DFT results

Calculations on tetragonal La₂ScAlO₆ (P4/mmm) (at 10 GPa) with HSE03 yield a calculated band gap of 4.2 eV.
Calculations on tetragonal Mg₂SnSiN₄ (I4̄) (+1% biaxial strain in the (001) plane) with HSE06@PBE yield a calculated band gap of 3.3 eV.
In experiments on unstrained Cu2O (Pn-3m), the band gap is 2.1 eV (298 K). With LDA, we obtain for cubic Cu₂O (Pn3̄m) (+6.75% shear strain between [001] and [110]) a calculated band gap of 0.6 eV.
With HSE06@PBE, we obtain for orthorhombic KNaBi₂Hf₄O₁₂ (Pmm2) a calculated band gap of 5.0 eV.
Experimentally, HgSe (F-43m) has a band gap of 0.0 eV (zero-gap material). With r2SCAN, we obtain for wurtzite HgSe (P6₃mc) a calculated band gap of 0.0 eV.
Experiment gives InS (orthorhombic, Pnnm) a band gap of 2.11 eV (single crystal, 10 K, optical absorption). With LDA, we obtain for rhombohedral InS (R3m) a calculated band gap of 0.6 eV.
With PBEsol, we obtain for orthorhombic CoWP (Pnma) (-2.4% biaxial strain in the (001) plane) a calculated band gap of 0.0 eV.
Calculations on monoclinic NaFeO₂ (C2/m) with PBE (remark: doubtful: the gap is so narrow that the bands may be crossed or inverted) yield a calculated band gap of 0.1 eV.
With HSE06@PBE, we obtain for KBiHf2O6 (Pmm2) (+3% uniaxial strain along [100]) a calculated band gap of 4.7 eV.
With HSE06@PBE, we obtain for T2-MgAl₂C₂ (+1.2% biaxial strain in the (0001) plane) a calculated band gap of 2.4 eV.
With PBE, we obtain for Ti2PdAu (Pmm2) (-0.75% uniaxial strain along [001]) a calculated band gap of 0.0 eV.
With PBE+D3(BJ), we obtain for trigonal GaAlN₂ (P3m1) (+3.6% uniaxial strain along [1-100]) a calculated band gap of 2.4 eV.
When WSSe (P3m1) is measured, the optical gap is 1.89 eV (film, 1 layer, 4 K, reflectance contrast and photoluminescence). Calculations on WSSe (P-3m1) (-1.5% uniaxial strain along [11-20]) with B3LYP yield a calculated band gap of 1.7 eV.
Calculations on a 2D sheet of Sb₂S₃ with PBE0@PBE yield a calculated band gap of 2.4 eV.
Calculations on orthorhombic Mn₂SeSO₈ (Amm2) (spins alternating (100) planes) with r2SCAN yield a calculated band gap of 2.4 eV.
With r2SCAN, we obtain for cubic PbCaFeBiO₆ (F4̄3m) a calculated band gap of 0.0 eV.
As measured, Ta2O5 (phase not stated) at ambient pressure has a band gap of 4.1 eV (approximate value). With HSE06@PBE, we obtain for B-Ta2O5 (C2/c) (at 6 GPa) a calculated band gap of 5.1 eV.
With HSE06@PBE, we obtain for orthorhombic K₂Se₃ (Cmc2₁) (-2% biaxial strain in the (010) plane) a calculated band gap of 1.4 eV.
With revPBE+D3(BJ), we obtain for orthorhombic GeSiO₄ (Cmmm) (+1% uniaxial strain along [100]) a calculated band gap of 2.7 eV.
Calculations on spinel MnCr₂S₄ with LDA (remark: not the ground state; doubtful: the gap is so narrow that the bands may be crossed or inverted) yield a calculated band gap of 0.0 eV.
Measurements on HfO2 (monoclinic, P21/c) find a band gap of 5.7 eV. Calculations on anatase HfO₂ with PBEsol yield a calculated band gap of 4.3 eV.
As measured, unstrained ZrTiO4 (alloy, Pbcn) has a band gap of 3.65 eV (diffuse reflectance at room temperature). Calculations on ZrTiO4 (I-4m2) (+2% biaxial strain in the (001) plane) with GW (G0W0@PBE) yield a calculated band gap of 3.6 eV.
With B3LYP, we obtain for AgCd2CCl (P4/mmm) (+0.75% shear strain between [100] and [001]) a calculated band gap of 1.9 eV.
With HSE06@PBE, we obtain for WMoO6 (Fm-3m) (+1.2% biaxial strain in the (001) plane) (remark: doubtful: the smearing may have much effect on the result) a calculated band gap of 1.5 eV.
With PBEsol, we obtain for KCaI3 (Pm-3m) a calculated band gap of 3.2 eV.
Calculations on trigonal LiCaInF₆ (P3̄1c) with PBE yield a calculated band gap of 5.5 eV.
Measurements on Si (P63/mmc) find a band gap of 1.2 eV (4-layer polytype, optical transmission). Calculations on lonsdaleite Si with HSE06 yield a calculated band gap of 1.3 eV.
With HSE06@PBE, we obtain for HfGeSi2O8 (I-4m2) (+1% biaxial strain in the (110) plane) a calculated band gap of 3.1 eV.
Calculations on a 2D sheet of ZrTiSe₄ (-0.5% biaxial strain in its plane) with LDA yield a calculated band gap of 0.0 eV.
Calculations on trigonal Pb₄Nb₂O₉ (P3̄m1) with HSE06@PBE yield a calculated band gap of 3.5 eV.
With HSE06, we obtain for a 2D sheet of Cs₂O a calculated band gap of 1.4 eV.
Calculations on rhombohedral HfZr₂WI₁₂ (R3̄m) with HSE06 yield a calculated band gap of 0.0 eV.